Simulation summary

Crystal & Symmetry & measured & Functional & Remark & Result \\
\hline
orthorhombic Ta$_{3}$N$_{5}$ & - & Ta3N5 (orthorhombic Ta3N5, Cmcm): highest zone-centre phonon 910 cm⁻¹ (film, 300 K, Raman spectroscopy) & PET-OMAD, harmonic, on a structure that the potential relaxed and DFT didn't & without LO-TO splitting & highest-frequency Γ mode without LO–TO splitting 883 cm⁻¹ \\
α-MnSO$_{4}$ & - & - & GGA-PBE & in its own antiferromagnetic order & net magnetic moment μ 0.00 μB per atom \\
LiYbW$_{2}$O$_{8}$ & P2/c & - & PBE+D3 & - & unit cell dimension a 4.972 Å; b-axis length 5.919 Å; cell length c 10.869 Å; β 114.69 degrees \\
scheelite-type HfGeO$_{4}$ & - & - & r²SCAN & - & isotropic Poisson ratio ν 0.313; single-crystal elastic constant C11 447 GPa; single-crystal elastic constant C12 190 GPa; single-crystal elastic constant C13 148 GPa; single-crystal elastic constant C33 352 GPa; single-crystal elastic constant C44 83.8 GPa \\
rock-salt UO & - & volume 14.89 Å³/atom (diffraction) & DFT-LDA & - & atomic volume 13.5 A^3/atom \\
paramelaconite (Cu$_{4}$O$_{3}$) & - & - & RPBE & - & formation energy -0.41 eV atom⁻¹ \\
LaRhO$_{3}$ & Pnma & - & BLYP & - & formation energy -2.23 eV atom⁻¹ \\
C & Fd-3m & zone-centre LO phonon 1332 cm⁻¹ (diamond) & rVV10 & the same as without the splitting, since it has no polar mode & highest phonon frequency as q → 0 including the nonanalytic term 1283 cm⁻¹ \\
CsBa$_{2}$SnS$_{4}$Cl & P2$_{1}$/c & - & r²SCAN & - & unit cell dimension a 10.072 Å; b-axis length 8.925 Å; cell length c 12.699 Å; β 90.85 degrees \\
kyawthuite (BiSbO$_{4}$) & - & - & DFT-LDA & - & formation energy -1.67 eV atom⁻¹ \\
CsCl-type TmCd & - & - & LAK & - & single-crystal elastic constant C33 82.6 GPa; single-crystal elastic constant C44 50.5 GPa; single-crystal elastic constant C66 50.5 GPa \\
sulvanite Cu3VS4 & P-43m & - & r²SCAN+rVV10 & the highest of several & long-wavelength LO phonon frequency ω$_{LO}$ 459 cm⁻¹ \\
Bi$_{2}$Fe$_{4}$O$_{9}$ & Pbam & - & MS2 & - & formation energy -1.32 eV atom⁻¹ \\
Na$_{3}$AlF$_{6}$ & P2$_{1}$/c & a = 5.414 Å (monoclinic alpha phase, 295 K, P21/n setting, diffraction, on the paper's own axes) & rev-vdW-DF2 & - & unit cell dimension a 5.415 Å; b-axis length 5.635 Å; cell length c 9.469 Å; β 124.60 degrees \\
LaPt & Cmcm & a = 3.974, b = 11.037, c = 4.558 Å (on the paper's own axes) & LAK & - & unit cell dimension a 4.055 Å; b-axis length 11.411 Å; cell length c 4.661 Å \\
CeS & Fm-3m & - & B3LYP & in its own antiferromagnetic order & net magnetic moment μ 0.00 μB per atom \\
alpha-Na$_{2}$IrO$_{3}$ & - & band gap 0.34 eV (monoclinic layered honeycomb, single crystal, 130 K, angle-integrated photoemission with in-situ potassium deposition) & AM05 & - & calculated E$_{g}$ 0.00 eV \\
SrHI$_{3}$O$_{9}$ & P2$_{1}$/c & - & PBE0 & - & calculated E$_{g}$ 5.48 eV \\
cotunnite-type ThS$_{2}$ & - & a = 7.263, b = 4.267, c = 8.617 Å (diffraction, on the paper's own axes) & GGA-PBEsol & - & unit cell dimension a 7.191 Å; b-axis length 4.225 Å; cell length c 8.553 Å \\
Bi$_{7}$O$_{5}$F$_{11}$ & C2 & - & SCAN & - & formation energy -2.07 eV atom⁻¹ \\
beryllonite (NaBePO4) & P21/c & - & revPBE+D3 & - & clamped-ion dielectric permittivity ε(∞) 2.53 \\
rhombohedral PrAlO$_{3}$ & - & a = 5.35, c = 13.047 Å (diffraction) & MS2 & - & unit cell dimension a 5.334 Å; cell length c 12.937 Å \\
CeVO4 & I41/amd & - & HSE06+D3 & - & formation energy -3.13 eV atom⁻¹ \\
KFeO$_{2}$ & Pbca & formation enthalpy -1.79 eV/atom (298 K, thermochemical tables) & DFT-LDA & - & formation energy -1.68 eV atom⁻¹ \\